Simulation summary

| compound | symmetry | system | theory | remark | result | expt. |
|---|---|---|---|---|---|---|
| CsGeBr2Cl | Cm | (010) surface, 12.0 Å film | BLYP | - | ionization potential (IP) 5.68 eV | - |
| Si | Cmcm | - | r2SCAN | - | atomic volume 20.2 Å³ per atom | Si (Fd-3m): volume = 20.02 Å³/atom (298 K, diffraction) |
| Na3HfF8 | Cmcm | neutral hydrogen in an interstitial position (H_i), 24 atoms/cell | PBE | - | largest host-atom relaxation distance 0.526 Å | - |
| ZrRuSi | P-62m | - | PET-MAD-S 1.6 (machine-learned potential) | - | ΔHf -1.01 eV per atom | - |
| Ga2Al3NP4 | Cm | - | PBEsol | - | min. internuclear distance 1.917 Å | - |
| La2Ag4MgIn | P4/mmm | - | PBE | - | D(E) averaged from about 0.4 eV below to about 0.4 eV above EF 0.631 states/eV per atom; E_mix (ref. LaAg2In and LaAg2Mg, both Fm-3m) 3.219 meV/atom | - |
| Ni2Cu3 | C2/m | - | MACE-MPA-0 (machine-learned potential) | - | compression modulus 152 GPa | - |
| HfSnS3Se | P3m1 | arsenic-on-selenium substitution (As_Se), 1 out of 4 | r2SCAN+SOC | - | calculated gap between the highest occupied and lowest unoccupied levels 0.000 eV | - |
| rock-salt titanium nitride | Fm-3m | - | r2SCAN | - | D(E) averaged from about 0.2 eV below to about 0.2 eV above EF 0.409 states/eV per atom; mean Fermi velocity ⟨vF⟩ 7.266 10⁵ m/s | - |
| cubic perovskite cesium cadmium bromide | - | - | PBEsol | doubtful | mh* (harmonic average over directions) 0.474 m_e | - |
| rock-salt calcium selenide | - | arsenic-on-selenium substitution (As_Se), 1 out of 16 | r2SCAN | - | calculated widest band gap in the vicinity of the Fermi level 2.090 eV; calculated gap between the highest occupied and lowest unoccupied levels 0.000 eV | undoped CaSe (NaCl type, Fm-3m): band gap = 3.85 eV (single crystal, 2 K, indirect, X conduction band to Gamma valence band) |
| Sn2S3Se | Imm2 | neutral Li interstitial, 24-atom cell, from the pure elements | PBEsol | - | E_form -1.84 eV | - |
| ordered PbTe0.5S0.5 | P4/mmm | - | MACE-MPA-0 (machine-learned potential) | - | atomic volume 31.8 Å³ per atom | - |
| GeSb2Se2Te2 | - | neutral missing selenium atom (V_Se) (6-fold site) in a sheet, 28 atoms/cell | PBEsol | doubtful | E_vac − E_CBM 5.46 eV | - |
| LaHg2 | P6/mmm | - | LDA | - | D(E) averaged from about 0.2 eV below to about 0.2 eV above EF 0.658 states/eV per atom; mean Fermi velocity ⟨vF⟩ 5.838 10⁵ m/s | - |
| VMoN2 (10-10) surface | P-3m1 | slab thickness = 9.7 Å | PBE | - | mean distance to the closest neighbouring atom 2.042 Å; distance between the top and bottom atomic planes of the slab 8.555 Å; min. internuclear distance 1.955 Å | - |
| Ga2NAs | R3m | (11-20) surface, 5.4 Å film | PBEsol | - | mean distance to the closest neighbouring atom 2.029 Å; distance between the top and bottom atomic planes of the slab 4.357 Å; min. internuclear distance 1.867 Å | - |
| Hf2SnS6 | - | sheet | r2SCAN | - | ionization potential (IP) 6.92 eV | - |
| BiSb3O2S4 | - | sheet | HSE06+D3(BJ) | doubtful | ionization potential (IP) 5.98 eV | - |
| TiSn2S6 | C2/m | aluminum-on-tin substitution (Al_Sn), 1 out of 6 | PET-OMAD-S+D3(BJ) (machine-learned potential) | - | substitution energy -0.83 eV | - |
| W4GeSi7 | Amm2 | neutral Si vacancy (site 5 of 5), 24-atom cell, from the pure elements | PBE | - | E_form 2.54 eV | - |
| LaGaTe3 | P3m1 | - | PBE0 | - | calculated bandgap 1.36 eV | - |
| face-centered cubic silver (111) surface | - | slab thickness = 12.0 Å | PBE | - | mean distance to the closest neighbouring atom 2.916 Å; distance between the top and bottom atomic planes of the slab 9.501 Å; min. internuclear distance 2.913 Å | - |
| RuFe | - | (110) film, ca. 8 Å thick, outermost ruthenium exchanged for nickel | PBE | - | mean distance to the closest neighbouring atom 2.484 Å; thickness d from the bottommost to the topmost atom 6.328 Å; first-neighbor distance from a substitutional site to the film's host atoms 2.408 Å | - |
| MoSSe | Cm | sheet, 2 monolayers | r2SCAN+rVV10 | - | ionization potential (IP) 5.52 eV | - |
| In3Al3P3Sb2As | P31m | (10-10) surface, 6.3 Å film | B3LYP | - | ionization potential (IP) 5.62 eV | - |
| TiCo | Pm-3m | - | PBEsol | doubtful | D(E) averaged from about 0.2 eV below to about 0.2 eV above EF 1.066 states/eV per atom; spin polarization near the Fermi level 16.32 % | - |
| LiP5 | Pna21 | - | LDA | doubtful: it includes the strain energy of another functional's geometry | ΔHf -0.21 eV per atom | - |
| ordered W0.5Mo0.5SSe | Pm | - | r2SCAN+D3(BJ) | - | ΔHf -0.85 eV per atom | - |
| ordered In0.5Ga0.5P0.5Sb0.5 | Pmm2 | tellurium-on-antimony substitution (Te_Sb), doped with 12.5% tellurium | PBE | - | unit-cell edge length a 4.306 Å; unit-cell edge length b 4.298 Å; c 6.129 Å; mean distance between the dopant and its 4 nearest neighbours 2.837 Å; relative change in volume per atom 0.889 % | - |
| Nb2CN | P3m1 | - | PBE | - | D(E) averaged from about 0.4 eV below to about 0.4 eV above EF 0.643 states/eV per atom | - |
| LaMnFeGe2 | I-4m2 | (100) surface, 4.1 Å film | PBE | - | D(E) averaged from about 0.2 eV below to about 0.2 eV above EF 0.899 states/eV per atom; spin polarization near the Fermi level -16.07 %; maximum local spin moment 3.214 Bohr magnetons | - |